DFT results

At the GGA-PBEsol level, orthorhombic NaAgH2O2 in P2_12_12 shows a d_max from Na to its first coordination shell of 2.324 Å.
According to rVV10, trigonal InAlSb2 in P3m1 has a cell volume per atom of 33 Å³ per atom.
At the revPBE level, SrZn2Ge2 in I4/mmm (+2% biaxial strain in the (001) plane) shows a calculated band gap of 0.0 eV. Measurements on unstrained SrZn2Ge2 (I4/mmm) find a band gap of 0 eV (metallic, no gap).
At the GGA-PBEsol level, Rb2PdAgF6 in I4/mmm (-3% uniaxial strain along [001]) shows a density of electronic states g(E) within roughly 0.2 eV on either side of the Fermi level of 0.372 states/eV per atom and a strain energy of 3.460 meV atom⁻¹.
At the GGA-PBE level, a nanosheet of indium(I) iodide (uniaxial strain ε_yy = +1%, y in-plane and ⊥ shortest lattice vector) shows an electron band mass of 0.24 mₑ.
According to PW91, tetragonal RbH8AlN4 in P4/n has a calculated band gap of 3.4 eV.
At the DFT-LDA level, rhombohedral RuPt in R-3m ((0001) plane strained biaxially by +1%) shows a lowest Γ-point phonon frequency excluding acoustic modes (imaginary reported as negative) of 119.8 cm-1.
According to PBE+D3(BJ), 1T-PtSe2 in P-3m1 (+2% biaxial strain in the (0001) plane) has an ε_zz (z normal to the (0001) plane) of -2.600 %.
According to PET-OMAD-S (machine-learned potential), ScPS4 in I-4 has a C11 of 42.23 GPa, a C12 of 24.23 GPa, a C13 of 11.84 GPa, a C33 of 23.61 GPa and a C44 of 13.06 GPa.
At the SCAN level, orthorhombic HfGeTi2O8 in Pmm2 ((001) plane strained biaxially by -1%) shows an electron band mass of 0.56 mₑ.
According to GGA-PBE, orthorhombic Ba6MnBi5 in Pmmn has a cell parameter a of 4.922 Å, a length of lattice vector b of 15.67 Å and a lattice parameter c of 13.20 Å.
According to PET-OMat-S (machine-learned potential), trigonal TaWC in P3m1 has a bulk elastic modulus of 269 GPa.
According to GGA-PBEsol, CuPt-ordered Ga2PAs in R3m (-1.5% biaxial strain in the (11-20) plane) (remark: without LO-TO splitting) has a maximum zone-center phonon frequency (no LO-TO splitting) of 363 cm-1.
According to GGA-PBEsol, orthorhombic Ti3Co2NiSi3 in Amm2 (uniaxially strained by +3% along [100]) has a density of electronic states g(E) within roughly 0.2 eV on either side of the Fermi level of 0.720 states/eV per atom, a strain energy of 7.143 meV atom⁻¹ and a uniaxial stress σ (positive in tension) of 6.340 GPa.
At the PET-OMat-S (machine-learned potential) level, MoSiC2 in P-4m2 shows a C44 of 57.22 GPa.
According to GGA-PBE, HfGeO4 in I-4m2 has an electron band mass of 0.51 mₑ.
At the HSE06@PBE level, trigonal In2AlGaSSe3 in P3m1 shows a calculated smallest valence-to-conduction band gap at the same k-point of 1.317 eV.
According to GGA-PBEsol, monoclinic Y2GeSiO7 in Cm has a formation enthalpy of -3.0 eV/atom.
According to PBE+D3, wurtzite beryllium oxide in P6_3mc ((10-10) plane strained biaxially by +2.4%) (remark: without LO-TO splitting) has a maximum zone-center phonon frequency (no LO-TO splitting) of 851 cm-1. In the lab, unstrained BeO (bromellite, P63mc) shows a highest zone-centre phonon of 1097 cm⁻¹ (Raman).
According to PBE+U, Li2MnC2O6 in P21/c has a formation enthalpy of -2.1 eV/atom.
According to GGA-PBEsol, monoclinic InGaAl2As2Sb2 in C2 (remark: doubtful: it includes the strain energy of another functional's geometry) has an energy relative to the ordered Fmm2 structure of -1.105 meV atom⁻¹.
At the vdW-DF-cx level, tetragonal SnZnO2 in P4mm shows a lowest Γ-point phonon frequency excluding acoustic modes (imaginary reported as negative) of 147.0 cm-1.
According to PW91, rhombohedral germanium monosulfide in R3m has a cell volume per atom of 21 Å³ per atom. When GeS (Pnma) is measured, the volume is 20.48 Å³/atom (diffraction).
At the GGA-PBE level, tetragonal LuIn2Al in P4/mmm shows a calculated band gap of 0.0 eV.
At the BLYP level, triclinic SnSiGe2O8 in P-1 shows a hole conductivity effective mass (directional harmonic mean) of 1.491 mₑ.
At the LAK level, monoclinic Cd8Se3Te5 in Pm (ordered Pm structure with 54% unlike-atom pairs) (remark: doubtful: it includes the strain energy of another functional's geometry) shows a formation enthalpy of -0.7 eV/atom.
According to r2SCAN meta-GGA, trigonal potassium dichloroargentate in P-3m1 has an electron band mass of 0.39 mₑ.
At the SevenNet-0 (machine-learned potential) level, tetragonal RuCoAl2 in P4/mmm shows a bulk elastic modulus of 194 GPa.
At the DFT-LDA level, rhombohedral Sn3PtS8 in R-3m shows a hole conductivity effective mass (directional harmonic mean) of 1.224 mₑ.
At the DFT-LDA level, rhombohedral TiSn3S8 in R-3m (uniaxially strained by +2% along [11-20]) shows a strain energy of 1.709 meV atom⁻¹ and a uniaxial stress σ (positive in tension) of 1.246 GPa.
At the GGA-PBE level, LiCdPO4 in Pnma shows a calculated band gap of 3.4 eV.
According to PET-OMAD-S+D3(BJ) (machine-learned potential), SnSi4C5 in R3m (-1.5% biaxial strain in the (0001) plane) has a cell volume per atom of 11 Å³ per atom.